formula  symmetry  system  expt.  method  remark  result
Bi4Ta2O11  #2  substitutional S on the O site (S(O)) (site 4 of 11), 1 out of 22  -  DFT-HSE06  -  calculated widest band gap in the vicinity of the Fermi level 3.687 eV; calculated gap between the highest occupied and lowest unoccupied levels 3.687 eV
La5CoAu2  Pbam  (100) surface, 13.5 Å film  -  DFT-HSE06  -  DOS near EF (about ±0.2 eV) 0.760 states/eV per atom
CdZn2Se3  #119  neutral Se monovacancy (V(Se)) (next to 2 Cd and 2 Zn), cell size N_atoms = 30  -  DFT-HSE06  -  average outward displacement of the defect's nearest neighbors -0.111 Å; displacement d_max of the most displaced host atom 0.718 Å
ZrTi4  C2/m  Sc substituting for Ti, 1 in 24  -  DFT (LDA)  doubtful: it includes the strain energy of another functional's geometry  substitutional energy 0.21 eV
MoNiCu  #187  (11-20) facet, t_film = 6.1 Å  -  DFT-r2SCAN  -  nearest-neighbor distance averaged over all atoms 2.427 Å; distance between the top and bottom atomic planes of the slab 4.343 Å; shortest interatomic distance 2.330 Å
Ni2Se3  R-3c  -  -  r²SCAN+rVV10  -  DOS near EF (about ±0.2 eV) 0.553 states/eV per atom
Y2Cu7Al  #115  substitutional Ag on the Cu site (Ag(Cu)) (site 2 of 5), 1 out of 28  -  DFT-r2SCAN  -  substitutional energy 0.15 eV
cadmium(II) iodide  -  substitutional Ag on the Cd site (Ag(Cd)) in a sheet, 1 out of 16  -  HISS  -  calculated widest band gap in the vicinity of the Fermi level 2.970 eV; net spin magnetic moment per cell 1 μ_B; max. atomic spin moment ms 0.179 μ_B
fluorite-type PtSn2  #225  substitutional Pb on the Pt site (Pb(Pt)), 1 out of 8  -  DFT-HSE06  doubtful  DOS near EF (about ±0.4 eV) 0.435 states/eV per atom
HfPd3Ga2  #164  substitutional Li on the Pd site (Li(Pd)) (next to 7 Ga, 1 Hf and 6 Pd), 1 out of 18  -  DFT-r2SCAN  -  DOS near EF (about ±0.4 eV) 0.417 states/eV per atom
Sr2ZnGe2OS6  P-421m  -  band gap = 3.3 eV (powder, 295 K, diffuse reflectance)  DFT-HSE06  -  calculated widest band gap in the vicinity of the Fermi level 3.619 eV; calculated gap between the highest occupied and lowest unoccupied levels 3.619 eV
Sr2LaInTe4  #10  neutral La-on-Sr antisite defect (La(Sr)) (site 1 of 2), 32-atom supercell, referenced to the pure elements  -  DFT-r2SCAN  -  E_form 0.16 eV
CaLa5  #123  -  -  MACE-MPA-0 (machine-learned potential)  -  second-order elastic constant C44 23.68 GPa; VRH Poisson's ratio 0.217; polycrystalline longitudinal sound velocity 2.969 km s⁻¹; transverse elastic wave velocity in the polycrystal 1.785 km s⁻¹; Debye temperature from elastic constants 175.3 K
tellurium disulfide  #5  -  -  r²SCAN+D4  -  calculated band gap 1.59 eV
ordered InAs0.2Sb0.8  #44  (010) facet, t_film = 11.4 Å  -  DFT-HSE06  -  calculated minimum direct energy gap 1.047 eV
MgPd3Cu2  -  (10-10) film, about 7 Å thick ({211} on the underlying cubic axes), with Ni for the outermost Cu  -  DFT-PBEsol  -  total magnetic moment per atom 0.10 μ_B/atom